First-principles data

- ordered Sn0.5Si0.5 (Pmma): GGA-PBE mean density of states in a window of roughly ±0.2 eV centred on EF 0.149 states/eV per atom
- AuInSn, slab cut parallel to the (110) plane, thickness t ≈ 9 Å: PW91 (remark: doubtful) mean density of states in a window of roughly ±0.2 eV centred on EF 0.508 states/eV per atom
- NiAl (R-3m), (11-20) surface, 8.1 Å film: DFT-LDA mean density of states in a window of roughly ±0.2 eV centred on EF 0.579 states/eV per atom
- FeB (Pnma): GGA-PBEsol mean density of states in a window of roughly ±0.2 eV centred on EF 0.794 states/eV per atom, DOS spin polarization near EF -76.45 %, max. atomic spin moment ms 1.167 μ_B; vs lab value: ordered moment = 1.1 μB (for Fe, 4 K, magnetisation)
- (010) ZrTa3C4 surface (P2_1/m), film 6.4 angstroms in thickness: GGA-PBE mean density of states in a window of roughly ±0.2 eV centred on EF 0.456 states/eV per atom
- (11-20) HfTaN2 surface (P-6m2), film 4.5 angstroms in thickness: DFT-LDA mean density of states in a window of roughly ±0.2 eV centred on EF 0.706 states/eV per atom
- PtPdSi2 (P21/m), (010) surface, 7.1 Å film: GGA-PBEsol mean density of states in a window of roughly ±0.2 eV centred on EF 0.366 states/eV per atom
- Co2PtNi2 (R3m): GGA-PBE mean density of states in a window of roughly ±0.2 eV centred on EF 1.211 states/eV per atom, DOS spin polarization near EF -72.94 %, max. atomic spin moment ms 1.736 μ_B
- (100) Ta2NbAl9 surface (C2/m), film 8.5 angstroms in thickness: DFT-LDA mean density of states in a window of roughly ±0.2 eV centred on EF 0.730 states/eV per atom
- HfAl (P-6m2): RPBE mean density of states in a window of roughly ±0.2 eV centred on EF 1.117 states/eV per atom, Fermi-surface average of vF 3.661 10⁵ m/s
- (100) ordered IrGe0.5Si0.5 surface (P2_1), film 14.5 angstroms in thickness: GGA-PBE mean density of states in a window of roughly ±0.2 eV centred on EF 0.324 states/eV per atom
- Ti, slab cut parallel to the (10-10) plane, thickness t ≈ 13 Å: GGA-PBEsol mean density of states in a window of roughly ±0.2 eV centred on EF 1.252 states/eV per atom
- (10-10) Mo3CrN4 surface (P-3m1), film 9.7 angstroms in thickness: GGA-PBEsol (remark: doubtful) mean density of states in a window of roughly ±0.2 eV centred on EF 0.569 states/eV per atom
- (11-20) ZnSiBi2 surface (R3m), film 9.0 angstroms in thickness: PBE+D4 (remark: doubtful) mean density of states in a window of roughly ±0.2 eV centred on EF 0.196 states/eV per atom
- CoNi2Cu2 (I4/mmm): optB88-vdW mean density of states in a window of roughly ±0.2 eV centred on EF 0.728 states/eV per atom, DOS spin polarization near EF -52.66 %, max. atomic spin moment ms 1.607 μ_B
- (11-20) MoRuN2 surface (P6_3/mmc), film 7.1 angstroms in thickness: optB88-vdW mean density of states in a window of roughly ±0.2 eV centred on EF 0.578 states/eV per atom
- (10-10) AuCuSn2 surface (P-3m1), film 14.7 angstroms in thickness: optB88-vdW (remark: doubtful) mean density of states in a window of roughly ±0.2 eV centred on EF 0.390 states/eV per atom
- HfNbS4 (P2/m): PBE+D3(BJ) mean density of states in a window of roughly ±0.2 eV centred on EF 0.376 states/eV per atom, Hill-averaged shear modulus GH 35.80 GPa, Young's modulus E in the Hill approximation 85.36 GPa, Poisson's ratio νH in the Hill approximation 0.192
- (001) Co3Al4 surface (C2/m), film 9.0 angstroms in thickness: GGA-PBEsol mean density of states in a window of roughly ±0.2 eV centred on EF 1.048 states/eV per atom
- L10 NiCu (P4/mmm): BLYP (remark: doubtful) mean density of states in a window of roughly ±0.2 eV centred on EF 1.244 states/eV per atom
- PtAu3 (C2/m): GGA-PBE mean density of states in a window of roughly ±0.2 eV centred on EF 0.397 states/eV per atom, Fermi-surface average of vF 7.643 10⁵ m/s
- tetragonal LaC2 (I4/mmm), (110) surface, 11.2 Å film: DFT-LDA mean density of states in a window of roughly ±0.2 eV centred on EF 0.316 states/eV per atom
- V2AlC MAX phase (P63/mmc), (10-10) surface, 10.1 Å film: r²SCAN mean density of states in a window of roughly ±0.2 eV centred on EF 0.730 states/eV per atom
- FeCoPt2 (Pmmm): GGA-PBE (remark: doubtful: the run may have ended in a false, metastable or unconverged electronic or spin state) mean density of states in a window of roughly ±0.2 eV centred on EF 1.772 states/eV per atom, Fermi-surface average of vF 2.245 10⁵ m/s, DOS spin polarization near EF -6.95 %, max. atomic spin moment ms 1.883 μ_B
- (101) L10 NiFe surface, film 12.3 angstroms in thickness: GGA-PBE mean density of states in a window of roughly ±0.2 eV centred on EF 0.820 states/eV per atom, DOS spin polarization near EF -57.56 %, max. atomic spin moment ms 2.816 μ_B
- (110) ordered Sn0.5Ge0.5Sb surface (I-42d), film 5.7 angstroms in thickness: GGA-PBEsol (remark: doubtful) mean density of states in a window of roughly ±0.2 eV centred on EF 0.259 states/eV per atom
- (10-10) CaGa2 surface (P6_3/mmc), film 7.8 angstroms in thickness: DFT-LDA mean density of states in a window of roughly ±0.2 eV centred on EF 0.709 states/eV per atom
- (100) Fe2AlB2 MAB phase surface, film 5.8 angstroms in thickness: DFT-LDA mean density of states in a window of roughly ±0.2 eV centred on EF 0.889 states/eV per atom, DOS spin polarization near EF -6.06 %, max. atomic spin moment ms 0.761 μ_B
- TiTa2Si6 (C222): WC mean density of states in a window of roughly ±0.2 eV centred on EF 0.242 states/eV per atom
- TaC, (001) film, about 9 Å thick: PW91 mean density of states in a window of roughly ±0.2 eV centred on EF 0.314 states/eV per atom
- ordered MoAs0.5P0.5 (Pmc2_1): GGA-PBE mean density of states in a window of roughly ±0.2 eV centred on EF 0.590 states/eV per atom, Hill-averaged shear modulus GH 94.37 GPa, Young's modulus E in the Hill approximation 241.0 GPa
- rhombohedral Bi (R-3m), (11-20) surface, 9.2 Å film: WC (remark: doubtful) mean density of states in a window of roughly ±0.2 eV centred on EF 0.240 states/eV per atom